## W3VSe8 (P-6m2), -0.8% biaxial strain in the (10-10) plane
MS0 results
magnetization M: 0.1 μB/atom

## In2B2Al3As7 (R3m), -1% biaxial strain in the (0001) plane
DFT-PBEsol results
strain energy per atom: 2.011 meV per atom
mean in-plane stress σ_∥ (positive = tensile): -1.474 GPa

## C18H22As2O4 (P-1)
rVV10 results
average volume per atom: 10 Å3/atom

## La2ScAlO6 (C2/m)
SevenNet-0+D3(BJ) (machine-learned potential) results
heat of formation: -3.6 eV atom⁻¹

## NiMoF6 (R-3), +2.4% uniaxial strain along [0001]
LDA+U results
largest on-site spin moment: 1.696 Bohr magnetons

## Rb3TaSeTe3 (R3m)
DFT (r2SCAN) results
calculated band-gap energy: 1.8 eV

## BaSnO3 (R-3), at 5 GPa
rSCAN results
calculated E_g (direct): 4.025 eV
experimental value: BaSnO3 (cubic perovskite, Pm-3m) at ambient pressure: smallest direct gap 3.1 eV (single crystal, optical transmission)

## HfZr2S3Se3 (R3)
r²SCAN+D3(BJ) results
calculated E_g (direct): 1.552 eV

## NaBaVF6 (P312), -1% biaxial strain in the (0001) plane
rSCAN results
magnetization M: 0.2 μB/atom

## BaMn2Al2 (I4/mmm)
DFT (r2SCAN) results
lowest Γ-point phonon frequency excluding acoustic modes (imaginary reported as negative): 87.66 1/cm

## FeNi9Li2 (P4/mmm)
PET-OMat-S (machine-learned potential) results
C44: 113.2 GPa
Poisson's ratio (Voigt–Reuss–Hill average): 0.295
aggregate compressional wave velocity V_P: 5.654 km/s
v_t (polycrystal): 3.046 km/s
Debye characteristic temperature from elastic data: 457.6 K

## Pb2CdSnS4 (Imm2)
WC results
DOS within ~0.4 eV of E_F: 0.058 states/eV per atom

## Pd3Ag2Bi (Cmmm)
DFT-PBEsol results
average volume per atom: 17 Å3/atom

## SrCaSnGeSe4 (P2/m)
hybrid DFT (HSE06) results
average volume per atom: 27 Å3/atom

## ZrS2 (P63mc)
GW (G0W0@HSE06) results
calculated E_g (direct): 2.865 eV

## Ag5Ni3 (Amm2)
PET-OMat-S (machine-learned potential) results
remark: without LO-TO splitting
top zone-centre optical mode: 240 1/cm

## BiF3 (Cmcm)
rev-vdW-DF2 results
strong optical absorption onset E_onset at 10 μm⁻¹: 5.282 eV
reflectance at 589 nm: 11.13 %
index of refraction n for 589 nm light: 2.002
absorption index k at 589 nm: 0.000
index of refraction n for 193 nm light: 2.553
absorption index k at 193 nm: 1.204
experimental value: BiF3 (cubic, Fm-3m): refractive index 1.74 (at 589 nm)

## NbRu2 (P63/mmc)
DFT-PBEsol results
heat of formation: -0.1 eV atom⁻¹

## ScTiNi2 (P4/mmm)
r²SCAN+SOC results
DOS within ~0.2 eV of E_F: 0.904 states/eV per atom

## ordered Sn1.5Ge3.5Pb3 (R3m)
DFT-PBEsol results
average volume per atom: 32 Å3/atom

## Ti2V2C3 (C2/m)
PET-MAD-S 1.6 (machine-learned potential) results
average volume per atom: 11 Å3/atom

## CdAl4SbAs3Se (Pm), +2.25% biaxial strain in the (100) plane
hybrid DFT (HSE06) results
lattice parameter a: 7.058 Å
lattice constant b: 4.220 Å
length of lattice vector c: 17.57 Å
calculated density: 4.138 g/cm3
mean nearest-neighbour distance: 2.508 Å
minimum first-shell distance around Cd: 2.644 Å

## Mo3RuCN (Imm2), +1% uniaxial strain along [100]
MACE-MPA-0 (machine-learned potential) results
strain energy per atom: 1.052 meV per atom
applied uniaxial stress (σ > 0 for tension): 2.815 GPa

## Ti2WAl (P4/mmm)
DFT (LDA) results
remark: without LO-TO splitting
top zone-centre optical mode: 324 1/cm

## ZrGe (Pnma), at 4 GPa
DFT (r2SCAN) results
DOS within ~0.2 eV of E_F: 0.218 states/eV per atom

## SnPd3Te2Se6 (P1)
DFT (r2SCAN) results
calculated density: 7.002 g/cm3
mean nearest-neighbour distance: 2.574 Å
lattice parameter a: 6.545 Å
lattice constant b: 6.669 Å
length of lattice vector c: 7.720 Å
average Sn-site bond length (6 nearest neighbors): 2.742 Å

## Sc5PAs4 (Immm)
PET-MAD-S 1.6 (machine-learned potential) results
remark: without LO-TO splitting
top zone-centre optical mode: 296 1/cm

## ZnBi2 (P-3m1), +1.8% shear strain between [1-100] and [0001]
TPSS results
remark: doubtful: the cells may differ in a second way, such as a distortion that only some of them made, so their differences needn't come from the stated change
DOS within ~0.2 eV of E_F: 0.423 states/eV per atom

## hexaiodobenzene (C6I6)
rVV10 results
harmonic mean of the directional hole effective masses: 1.342 mₑ

## Mg2HgZnS4 (I-42m), +0.75% shear strain between [100] and [001]
DFT-PBEsol results
calculated band-gap energy: 1.7 eV

## Zr3Rh4Ni (P4/mmm)
DFT-PBEsol results
heat of formation: -0.6 eV atom⁻¹

## Ti2TaAlIr4Pt8 (Fmm2)
DFT-PBEsol results
average volume per atom: 15 Å3/atom